compound & space group & case & method & remark & result & experiment \\
\hline
LiNiScSi & #216 & - & PBEsol & - & energy of formation -0.7 eV per atom & - \\
BaCdBiF & P4/nmm & on the lattice of BaMgBiF & revTPSS & - & calculated smallest direct gap 0.320 eV & - \\
Cu2ZnGeS4 & Aem2 & - & HSE06 & - & volume 19 Å³ per atom & - \\
In$_{2}$Pb$_{7}$ & #162 & - & SevenNet-0 (machine-learned potential) & - & bulk modulus 35 GPa & - \\
AlCr$_{2}$O$_{6}$Sc & #146 & uniaxial strain ∥ [0001]: -0.8% & r2SCAN & - & calculated band gap 2.6 eV & - \\
Ti2RuNi2Si5 & I4mm & I4mm order with 69% unlike pairs & HSEsol & - & calculated band gap 0.0 eV & - \\
SeTe$_{4}$Zn$_{5}$ & #8 & uniaxial strain ∥ [001]: +1% & GW (G0W0@r2SCAN) & - & calculated smallest direct gap 2.288 eV & - \\
SrCa2PbTe4 & P2/m & - & SevenNet-l3i5 (machine-learned potential) & - & energy of formation -1.4 eV per atom & - \\
CO$_{2}$ & #60 & - & LDA & - & volume 12 Å³ per atom & CO2 (Pa-3): volume 14.82 Å³/atom (150 K, diffraction) \\
Al$_{6}$AsN$_{3}$P$_{2}$ & #25 & - & r2SCAN & - & reflectance at 589 nm 20.11 %; refractive index at 589 nm 2.359; extinction coefficient at 589 nm 0.727; refractive index at 193 nm 2.143; extinction coefficient at 193 nm 2.564 & - \\
AsAuF6 & Fm-3m & - & HSE06 & - & calculated smallest direct gap 2.184 eV & - \\
BaCu$_{2}$S$_{2}$ & #139 & uniaxial strain ∥ [110]: +0.75% & r2SCAN & - & mean transverse strain -0.264 % & - \\
CsRbCdFeH6 & P3m1 & on the lattice of CsRbMgFeH6 & PBEsol & doubtful & mean electron mass 1.80 electron masses & - \\
Lu6TeSSe & Cm & - & r2SCAN & - & volume 25 Å³ per atom & - \\
TaCo4Ga3 & I4/mmm & - & PBEsol+DMFT & - & largest lasting moment of a d shell in the paramagnet 0.363 μB; largest instantaneous moment of a d shell 1.413 μB; mass enhancement of the quasiparticles 1.659 & - \\
ClF$_{3}$PdTl$_{2}$ & #38 & - & r2SCAN & - & energy of formation -1.6 eV per atom & - \\